AlScO3 (space group P3m1), at 4.5 GPa / MACE-MPA-0 (machine-learned potential) / volume per atom 11.1 Å^3/atom; vs measured: AlScO3 (Pnma) at ambient pressure: volume = 9.30 Å³/atom (293 K, diffraction)